We ran GGA-PBE on a sheet of WSSe and found that its calculated electronic band gap is 1.70 eV.
When tetragonal AlScBiLaO6 (space group I-4) is calculated with GGA-PBE, the calculated electronic band gap is 2.39 eV.
We ran GGA-PBE on Ta3Mo3N4 (space group P4mm) and found that its calculated electronic band gap is 0.00 eV.
When MoGeSi (space group I4mm) (+3% biaxial strain in the (001) plane) is calculated with GGA-PBE, the calculated electronic band gap is 0.00 eV.
When hexagonal Ru-Pt compound Ru9Pt (space group P-6m2) (-1.5% biaxial strain in the (10-10) plane) is calculated with r²SCAN, the calculated electronic band gap is 0.00 eV.
We ran PBEsol0 on FeSi-type RuSi (space group P213) (at 3 GPa) (remark: doubtful: the step to a band edge, which was taken from another method's bands, may not hold here) and found that its calculated electronic band gap is 1.36 eV. As measured, RuSi (P213) at ambient pressure has a band gap of 0.26 eV (electrical transport).
When a 2D form of calcium iodide (CaI2) is calculated with HSE06@PBE, the calculated electronic band gap is 5.07 eV.
When TiO2-II (+1.2% biaxial strain in the (010) plane) is calculated with GFN1-xTB (tight binding), the calculated electronic band gap is 2.00 eV. In the lab, TiO2 (Pbcn) shows an optical gap of 3.18 eV (nanostructure, roughly, taken as an indirect gap, at an unstated temperature, by EELS and diffuse reflectance, on a nanocrystalline powder).
When PbPd3Te4 (space group Pmmm) is calculated with GGA-PBE, the calculated electronic band gap is 0.00 eV.
When orthorhombic HfSi2O6 (space group C222) is calculated with HSE06@PBE, the calculated electronic band gap is 6.75 eV.
We ran LAK on rhombohedral HgSr2B2O6 (space group R-3m) (-2% biaxial strain in the (0001) plane) and found that its calculated electronic band gap is 2.02 eV.
When InGa2AlSb4 (space group Pm) is calculated with GW (G0W0 from PBEsol), the calculated electronic band gap is 0.78 eV.
When rock salt SiC (+3.6% uniaxial strain along [111]) is calculated with revPBE, the calculated electronic band gap is 0.00 eV. Measurements on unstrained SiC (phase not stated) find a band gap of 3.0 eV (indirect, at low temperature).
When SnSb2O4 (space group R-3m) (at 0.5 GPa) is calculated with r²SCAN+D3(BJ), the calculated electronic band gap is 0.00 eV.
When wurtzite ZnO (space group P63mc) is calculated with GGA-PBE, the calculated electronic band gap is 0.72 eV. As measured, ZnO (P63mc) has a band gap of 3.3 eV (hexagonal).
When cubic lithium hydride (LiH) (space group Fm-3m) (+1.8% shear strain between [110] and [001]) is calculated with r²SCAN, the calculated electronic band gap is 3.64 eV.
We ran r²SCAN on orthorhombic vanadium iridium silicide (VIrSi2) (space group Pmc21) and found that its calculated electronic band gap is 0.00 eV.
We ran DFT-LDA on rhombohedral ZnPbSSe (space group R3m) and found that its calculated electronic band gap is 1.00 eV.
When Sn4Se3S (space group Pm-3m) (+3.6% biaxial strain in the (111) plane) is calculated with GGA-PBEsol, the calculated electronic band gap is 0.00 eV. Measurements on unstrained Sn4Se3S (alloy, Pnma) find a band gap of 0.99 eV (77 K).
We ran GGA-PBE on half-Heusler YPdBi (space group F-43m) (+3% uniaxial strain along [110], other dimensions held) and found that its calculated electronic band gap is 0.00 eV. As measured, unstrained YPdBi (F-43m) has a band gap of 0.1 eV (4.6 K, scanning tunnelling spectroscopy).
We ran GW (G0W0 from PBEsol) on ScF3 (space group Pm-3m) and found that its calculated electronic band gap is 10.78 eV.
We ran r²SCAN on ZrHfO4 (space group C2/m) and found that its calculated electronic band gap is 4.70 eV.
When tetragonal ZrGeO4 (space group P-4m2) is calculated with GW (G0W0 from PBE), the calculated electronic band gap is 2.28 eV.
When rhombohedral tin silicide (SnSi3) (space group R3m) (+1.5% uniaxial strain along [11-20]) is calculated with DFT-LDA, the calculated electronic band gap is 0.00 eV.